BiCl2SbTe2 in Pm / HSE06+D3 / computed minimum direct band gap: 1.789 eV
CuLuOS in Cmme / HSE06 / computed minimum direct band gap: 2.172 eV / reciprocal of the direction-averaged inverse hole effective mass: 0.481 m_e
GaAl3BAs5 in R3m, +0.75% biaxial strain in the (0001) plane / DD-r2SCANH+SOC / computed minimum direct band gap: 0.817 eV
KRbAl2Te4 in P2/m / HSE06 / computed minimum direct band gap: 2.686 eV
CdN6 (cadmium nitride) in C2, ε_[100] = +1.2%, uniaxial / LDA / computed minimum direct band gap: 1.861 eV
SSe5Zr3 in P3m1, at 2 gigapascals / DD-RSH-CAM / computed minimum direct band gap: 1.474 eV
monoclinic Cu2SiS3 in Cc / HSE06 / computed minimum direct band gap: 2.520 eV; vs measured: band gap 2.56 eV (powder)
CsHO in Cmc2_1 / HSE06 / computed minimum direct band gap: 5.266 eV
RbClF in I4/mmm / LDA (VWN) / computed minimum direct band gap: 2.879 eV
Ga2In2STe3 in P3m1, +1.5% isotropic strain within the (0001) plane / TASK / computed minimum direct band gap: 1.033 eV
Cd2Cs2SSe2 in C2/m / GW (G0W0@r2SCAN) / computed minimum direct band gap: 2.676 eV
AgAlSnS4 (silver aluminum tin sulfide) in I-4, -0.8% isotropic strain within the (001) plane / B1WC / computed minimum direct band gap: 2.784 eV
delafossite AgAlO2 in R-3m, +0.5% isotropic strain within the (0001) plane / LAK / computed minimum direct band gap: 3.448 eV
BiAsO4 in I41/a, -1.5% biaxial strain in the (110) plane, other dimensions held / mTASK / computed minimum direct band gap: 4.662 eV
CsK2Br3 (cesium potassium bromide) in Immm, at 4 gigapascals / revM06 / computed minimum direct band gap: 7.190 eV
delafossite CuLaO2, -1.2% isotropic strain within the (0001) plane / PBEsol+U / computed minimum direct band gap: 3.184 eV
ScNbO4 (scandium niobium oxide) in C2/m, under biaxial strain of +2.4% in the (001) plane, other dimensions fixed / HSE06 / computed minimum direct band gap: 5.303 eV / E_strain: 19.15 meV per atom / mean biaxial stress (tension positive): 8.747 GPa; vs measured: unstrained ScNbO4 (monoclinic wolframite-type, P2/c): band gap 4.8 eV (powder, UV-vis diffuse reflectance)
CsRb2Ir3S6 (cesium rubidium iridium sulfide) in Cm, -1% isotropic strain within the (001) plane / HSE06 / computed minimum direct band gap: 2.461 eV / E_strain: 2.747 meV per atom / mean biaxial stress (tension positive): -2.056 GPa
BaO7Si2Zr in C2, with the lattice vectors of SrZrSi2O7 / HSE06 / computed minimum direct band gap: 6.577 eV
Ga7NP6 in I-4m2 / DD-r2SCANH / computed minimum direct band gap: 1.739 eV
NaZnAs (sodium zinc arsenide) in P4/nmm / HSE06 / computed minimum direct band gap: 1.204 eV
wurtzite ZnO in P63mc, -0.8% biaxial strain in the (10-10) plane / HSE06 / computed minimum direct band gap: 2.345 eV; vs measured: unstrained ZnO (wurtzite, P63mc): band gap 3.37 eV (bulk)
FSeY in P6_3mc, with the lattice vectors of BiSeF / rMGGAC / computed minimum direct band gap: 3.655 eV
Rb3KS2 (rubidium potassium sulfide) in P-4m2 / PBE0-1/3 / computed minimum direct band gap: 4.266 eV
Ba2H2S in P-3m1, at 4.5 gigapascals / DD-r2SCANH / computed minimum direct band gap: 4.026 eV
Pb5S4Se in I4/mmm / HISS / computed minimum direct band gap: 0.921 eV
CaCdZn3Se5 (calcium cadmium zinc selenide) in Imm2 / PBEsol+U / computed minimum direct band gap: 1.259 eV
M-YTaO4 in C2/c, +2% uniaxial strain along [100] / PBE0 / computed minimum direct band gap: 6.727 eV / E_strain: 2.998 meV per atom / stress along the uniaxial loading direction (positive for tension): 3.732 GPa; vs measured: unstrained YTaO4 (C2/c): band gap 5.0 eV (transmittance)
SrNa6F8 in R-3 / B3LYP / computed minimum direct band gap: 7.917 eV
Mg2Pb3S5 (magnesium lead sulfide) in R-3m / HSE06 / computed minimum direct band gap: 1.385 eV / reciprocal of the direction-averaged inverse hole effective mass: 0.244 m_e
RbLiSnCl6 in P312, at 3 GPa / HSE06 / computed minimum direct band gap: 4.480 eV
BeHgS2 (beryllium mercury sulfide) in P-4m2 / DD-RSH-CAM / computed minimum direct band gap: 2.288 eV